Simulation summary

With r²SCAN-L, we obtain for Rh3Zn2Sb (space group #164) a N(E) within ~0.2 eV of EF of 0.561 states/eV per atom.

Calculations on Al3Ni2 (space group #71) (+1% (100) biaxial strain) with r²SCAN yield a N(E) within ~0.2 eV of EF of 0.421 states/eV per atom, a strain-induced change in total energy of 2.093 meV/atom and a mean in-plane stress σ∥ (positive = tensile) of 2.487 GPa.

Calculations on Cu2Sb-type MnAlGe (space group P4/nmm) (-2% uniaxial strain along [001]) with AM05 yield a N(E) within ~0.2 eV of EF of 0.554 states/eV per atom, a degree of spin polarisation around EF of -14.40 % and a maximum local spin moment of 2.061 Bohr magnetons. Experimentally, unstrained MnAlGe (Cu2Sb type, P4/nmm) has an ordered moment of 1.7 μB (for Mn, M(I) site).

Calculations on TiIrRhIn (space group #119) with HSE yield a N(E) within ~0.2 eV of EF of 0.230 states/eV per atom, a Fermi velocity averaged over the Fermi surface of 7.916 10⁵ m/s, a Hill shear modulus of 101.8 GPa, an E_VRH of 264.5 GPa, an elastic stiffness coefficient c11 of 314.7 GPa and an elastic stiffness coefficient c12 of 161.0 GPa.

Calculations on L10 NiFe (space group #123) (biaxially strained by +1.5% in the (110) plane, cell otherwise fixed) with LDA yield a N(E) within ~0.2 eV of EF of 0.612 states/eV per atom, a Fermi velocity averaged over the Fermi surface of 4.693 10⁵ m/s, a degree of spin polarisation around EF of -44.85 %, a maximum local spin moment of 2.703 Bohr magnetons, a strain-induced change in total energy of 7.259 meV/atom and a mean in-plane stress σ∥ (positive = tensile) of 7.090 GPa. Experimentally, unstrained NiFe (alloy, Fm-3m) has an ordered moment of 2.6 μB (for Fe, neutron diffuse scattering).

With GGA-PBEsol, we obtain for WRu3 (space group #59) a N(E) within ~0.2 eV of EF of 0.976 states/eV per atom, a Hill shear modulus of 182.0 GPa, an E_VRH of 463.2 GPa, an energy relative to the P63/mmc phase of 15.77 meV/atom, a ν (Hill average) of 0.273 and a longitudinal sound speed in the polycrystalline material of 6.325 km/s.

Calculations on Cu3Mn (space group #166) with optB88-vdW+SOC (remark: not the ground state) yield a N(E) within ~0.2 eV of EF of 0.622 states/eV per atom, a maximum local spin moment of 3.314 Bohr magnetons and a largest orbital moment magnitude on any atom of 0.007 Bohr magnetons.

With GGA-PBEsol, we obtain for NbCuNi6 (space group #65) (at p = 4 GPa) a N(E) within ~0.2 eV of EF of 1.054 states/eV per atom.

With r²SCAN, we obtain for CaTi2Ir2 (space group #139) a N(E) within ~0.2 eV of EF of 0.789 states/eV per atom.

Calculations on CuO (space group #131) with vdW-DF-cx yield a N(E) within ~0.2 eV of EF of 0.548 states/eV per atom and a Fermi velocity averaged over the Fermi surface of 2.987 10⁵ m/s.

Calculations on MoAs (space group #187) (ε_[0001] = -1%, uniaxial) with HSE yield a N(E) within ~0.2 eV of EF of 0.335 states/eV per atom and a Fermi velocity averaged over the Fermi surface of 6.904 10⁵ m/s.

Calculations on Ni2P (space group Fm-3m) with HSE yield a N(E) within ~0.2 eV of EF of 0.562 states/eV per atom and a Fermi velocity averaged over the Fermi surface of 6.515 10⁵ m/s.